Computed values

We ran BEEF-vdW on Li₂ZnGe (F4̄3m) and found that its mean atomic volume is 14.9 Å³ per atom. When Li2ZnGe (F-43m) is measured, the volume is 14.28 Å³/atom (diffraction).
When monazite-type strontium selenate is calculated with r2SCAN+rVV10, the mean atomic volume is 14.3 Å³ per atom. When it is measured, the volume is 14.52 Å³/atom (diffraction).
We ran BEEF-vdW on B2 RuAl (Pm-3m) and found that its mean atomic volume is 13.6 Å³ per atom. Experiment gives RuAl (Pm-3m) a volume of 13.39 Å³/atom (diffraction).
We ran rev-vdW-DF2 on aluminium chloride (C2/m) and found that its mean atomic volume is 22.2 Å³ per atom. Experimentally, AlCl3 (C2/m) has a volume of 22.09 Å³/atom (diffraction).
When Rb₃Sb₂Br₉ (P3̄m1) is calculated with r2SCAN+D4, the mean atomic volume is 36.5 Å³ per atom. When Rb3Sb2Br9 (P-3m1) is measured, the volume is 37.89 Å³/atom (diffraction).
We ran r2SCAN+U+rVV10 on MnBr2 (P-3m1) and found that its mean atomic volume is 26.9 Å³ per atom.
When bismuth selenoiodide (Pnma) is calculated with HSE, the mean atomic volume is 35.2 Å³ per atom. Measurements on BiSeI (Pnma) find a volume of 32.34 Å³/atom (293 K, diffraction).
We ran revPBE+D3 on alpha-cobalt iodide (remark: D3 may have made this false) and found that its mean atomic volume is 27.2 Å³ per atom.
When BaHgSe₂ (Pmc2₁) is calculated with GGA-PBEsol, the mean atomic volume is 30.3 Å³ per atom. As measured, BaHgSe2 (Pmc21) has a volume of 30.76 Å³/atom (153 K, diffraction).
We ran HSE on zinc-blende indium(III) phosphide and found that its mean atomic volume is 25.7 Å³ per atom. When it is measured, the volume is 25.03 Å³/atom (diffraction).
We ran AM05 on rock-salt lanthanum antimonide (Fm3̄m) and found that its mean atomic volume is 33.7 Å³ per atom. As measured, it has a volume of 34.17 Å³/atom (diffraction).
We ran optB86b-vdW on beryllium (P6₃/mmc) and found that its mean atomic volume is 7.9 Å³ per atom. In experiments on it, the volume is 8.11 Å³/atom (diffraction).
We ran optB86b-vdW on tetragonal dimolybdenum nitride and found that its mean atomic volume is 11.9 Å³ per atom. Measurements on it find a volume of 11.76 Å³/atom (diffraction).
When 1T-hafnium ditelluride (P3̄m1) is calculated with MS2, the mean atomic volume is 30.0 Å³ per atom.
We ran BLYP on tetragonal cerium orthovanadate (I4₁/amd) and found that its mean atomic volume is 15.3 Å³ per atom. Experimentally, it has a volume of 14.83 Å³/atom (diffraction).
When zircon-type europium vanadate is calculated with GGA-PBEsol, the mean atomic volume is 13.8 Å³ per atom.
When monoclinic zirconium dioxide (P2₁/c) is calculated with RPBE, the mean atomic volume is 12.3 Å³ per atom. When it is measured, the volume is 11.74 Å³/atom (diffraction).
When Heusler Ni₂MnIn is calculated with MACE-MPA-0 (a learned potential that was trained on PBE), at its own relaxed structure and not DFT's, the mean atomic volume is 14.0 Å³ per atom. Experiment gives it a volume of 13.96 Å³/atom (diffraction).
We ran r2SCAN+rVV10 on Na₂Zn₃(SeO₃)₄ (C2/c) and found that its mean atomic volume is 13.7 Å³ per atom. In experiments on it, the volume is 14.16 Å³/atom (293 K, diffraction).
We ran r2SCAN+D4 on CaZn2 (Imma) and found that its mean atomic volume is 20.4 Å³ per atom.
When calcium zinc oxysulfide (P6₃mc) is calculated with GGA-PBE, the mean atomic volume is 17.7 Å³ per atom.
When cubic Laves phase NbCo₂ is calculated with BEEF-vdW, the mean atomic volume is 12.8 Å³ per atom. As measured, it has a volume of 12.95 Å³/atom (diffraction).
We ran BEEF-vdW on Ru3Sn7 (Im-3m) and found that its mean atomic volume is 21.6 Å³ per atom. Experiment gives it a volume of 20.46 Å³/atom (293 K, diffraction).
When La5Ge3 (P63/mcm) is calculated with r²SCAN, the mean atomic volume is 30.7 Å³ per atom.